First-principles data

compound	space group	system	functional	remark	result	measured
L12 MnNi3	Pm-3m	-	PET-OMat-S (machine-learned potential)	-	minimum optical phonon frequency ω$_{min}$ at the Γ point (imaginary modes negative) 211.1 cm⁻¹	-
NiAlGe	F-43m	-	HSEsol	-	minimum optical phonon frequency ω$_{min}$ at the Γ point (imaginary modes negative) 218.4 cm⁻¹	-
barium digermanide	#164	-	DFT (PBEsol)	without LO-TO splitting	top zone-centre optical mode 213 cm⁻¹	-
CuAlRu$_2$	#166	-	DFT (PBEsol)	-	D(E) averaged from about 0.2 eV below to about 0.2 eV above E$_F$ 0.979 states/eV per atom; ⟨v$_F$⟩ 2.587 10⁵ m/s; polycrystalline shear modulus in the Voigt-Reuss-Hill approximation 76.12 GPa; Young's modulus E in the Hill approximation 205.1 GPa; elastic tensor component C$_{11}$ 350.6 GPa; elastic tensor component C$_{12}$ 177.2 GPa	-
CuAg$_2$AsS$_4$	#82	-	DFT (r2SCAN)	without LO-TO splitting	top zone-centre optical mode 349 cm⁻¹	-
Mg$_4$S$_5$O$_3$	#146	-	r2SCAN+D3(BJ)-ATM	-	reciprocal of the direction-averaged inverse hole effective mass 1.532 m₀; highest phonon frequency at q = 0 for the cell used in the calculation 660.3 cm⁻¹; formation energy referenced to the Pa$\bar{3}$ phases of MgO$_2$ and MgS$_2$ 25.64 meV/atom	-
Mo$_2$Ti$_2$N$_3$	#12	-	HISS	-	D(E) averaged from about 0.2 eV below to about 0.2 eV above E$_F$ 0.331 states/eV per atom	-
GeScSbSe	P3m1	-	BEEF-vdW	without LO-TO splitting	top zone-centre optical mode 279 cm⁻¹	-
KLiS	P4/nmm	-	hybrid DFT (HSE06)	-	formation enthalpy -1.3 eV atom⁻¹	-
Al$_3$AuZr$_3$Si$_2$	#189	-	optB86b-vdW	-	D(E) averaged from about 0.2 eV below to about 0.2 eV above E$_F$ 0.596 states/eV per atom	-
ScLuN$_2$	#12	-	DFT (PBEsol)	-	bulk modulus B 196 GPa	-
silver tetraiodozincate	#82	-	DFT (r2SCAN)	-	volume 36 Å^3/atom	-
IrCsO$_2$	#164	-	hybrid DFT (HSE06)	-	elastic tensor component C$_{33}$ 240.3 GPa; elastic tensor component C$_{44}$ 17.02 GPa; polycrystalline Poisson's ratio ν (Hill average) 0.306	-
Sn$_2$TeSe$_4$S$_2$	#5	-	r2SCAN+D3(BJ)	-	volume 26 Å^3/atom	-
Pt4Pd5Au3	Cm	-	PET-OMAD-S (machine-learned potential)	-	formation enthalpy 0.0 eV atom⁻¹	-
ZnPt$_3$	#139	-	hybrid DFT (HSE06)	-	volume 15 Å^3/atom	ZnPt3 (Pm-3m): volume 14.75 Å³/atom (diffraction)
InSc$_2$N$_3$	#164	uniaxial [0001] strain of +1%, laterally clamped	DFT (LDA)	-	computed minimum direct energy gap 1.979 eV	-
HfMnCl$_6$	#148	-	DFT (PBEsol)	-	bulk modulus B 22 GPa	-
Cr3VCN	Imm2	-	DFT (PBEsol)	-	D(E) averaged from about 0.2 eV below to about 0.2 eV above E$_F$ 0.813 states/eV per atom; polycrystalline shear modulus in the Voigt-Reuss-Hill approximation 136.9 GPa; Young's modulus E in the Hill approximation 341.9 GPa; polycrystalline Poisson's ratio ν (Hill average) 0.248; polycrystalline longitudinal elastic wave velocity v$_l$ 7.860 km/s; shear sound speed (polycrystalline) 4.549 km/s	-
palladium silicide	#225	-	PBEsol+DMFT	-	long-time d-shell moment in the paramagnet (maximum over sites) 0.028 μ_B; largest instantaneous d-shell moment m$_{inst}$ 0.757 μ_B; quasiparticle mass enhancement 1.022	-
LiH$_3$SO	#12	-	RPA@r2SCAN	-	formation enthalpy -0.9 eV atom⁻¹	-
Ti$_3$HfN$_4$Br$_4$	#6	-	HSE06+D3(BJ)	-	bulk modulus B 66 GPa	-
ordered Be$_2$Zr$_{0.5}$Ti$_{0.5}$	#71	-	PET-MAD-S 1.6 (machine-learned potential)	without LO-TO splitting	top zone-centre optical mode 608 cm⁻¹	-
SnSr$_4$Si$_2$GeO$_{12}$	#1	-	hybrid DFT (HSE06)	-	computed band gap E$_g$ 4.5 eV	-